| Crystal | Symmetry | experiment | Theory | Least direct gap by evGW0 [eV] |
|---|---|---|---|---|
| Ag2CdGeTe2S2 | C2 | - | evGW0 from r2SCAN | 1.22 |
| chalcopyrite AgAlS2 | - | band gap = 3.13 eV (single crystal, room-temperature gap) | evGW0 from r2SCAN | 3.64 |
| Al2GeTe | P-4m2 | - | evGW0 from r2SCAN | 2.08 |
| Ca2Al2O5 | Ima2 | - | evGW0 from r2SCAN | 6.70 |
| MgSnP2 | I-42d | - | evGW0 from r2SCAN | 2.39 |
| TlCl2 | I4_1/a | - | evGW0 from r2SCAN | 4.55 |
| N2S4O2 | P-1 | - | evGW0 from r2SCAN | 4.83 |
| NaNbS2 | P6_3/mmc | - | evGW0 from r2SCAN | 1.93 |